Simulation summary

When the ordered Cd0.25Zn0.75Te (11-20) surface (R3m, no. 160) (8.7 Å film) is calculated with HLE16, the ionization potential (IP) is 6.77 eV.

Experiment gives SrTiO3 (cubic perovskite, Pm-3m) an ionisation energy of 7.5 eV ((001) face, photoelectron spectroscopy). When the (010) surface plane of SrTiO3 (strontium titanate) (P2_1/m, no. 11) (5.8 Å film) is calculated with DFT (PBEsol), the ionization potential (IP) is 5.14 eV.

When the Rb2RuCl4Br2 (100) surface (I4/mmm, no. 139) (10.7 Å film) is calculated with r2SCAN meta-GGA, the ionization potential (IP) is 6.06 eV.

We ran HLE17 on the HgGa4As4S (11-20) surface (R3m, no. 160) (6.0 Å film) and found that its ionization potential (IP) is 6.46 eV.

We ran HSE12 on the CaAlSiH (11-20) surface (P3m1, no. 156) (8.2 Å film) and found that its ionization potential (IP) is 4.54 eV.

We ran r²SCAN+rVV10 on a sheet of CaThBr6 (Pmma) (2 layers) (remark: doubtful: a label or description may not fit the structure that was computed) and found that its ionization potential (IP) is 6.79 eV.

When the ordered HgSe0.6Te0.4 (100) surface (Imm2, no. 44) (8.9 Å film) is calculated with r²SCAN+D4 (remark: doubtful: the cells may differ in a second way, such as a distortion that only some of them made, so their differences needn't come from the stated change), the ionization potential (IP) is 5.34 eV.

When a thin film exposing the (110) face of Cs2Ga2As2O (about 8 Å thick (on the ordered crystal's own axes)) is calculated with HSE06 hybrid DFT, the ionization potential (IP) is 3.43 eV.

When the LaBrI2 (001) surface (P2_1/m, no. 11) (15.0 Å film) is calculated with r2SCAN meta-GGA, the ionization potential (IP) is 6.83 eV.

When the (10-11) surface plane of SnBr2 (tin(II) bromide) (P6_3/m, no. 176) (8.1 Å film) is calculated with SG4, the ionization potential (IP) is 6.04 eV.

When the (100) surface of Hg3STe2 (Cmc21) (13.4 Å film) is calculated with HSE06 hybrid DFT, the ionization potential (IP) is 5.56 eV.

We ran DFT (PBEsol) on a (010) film of MgHgS2 (about 9 Å thick (on the ordered crystal's own axes), with Cd for the outermost Hg) and found that its ionization potential (IP) is 5.99 eV.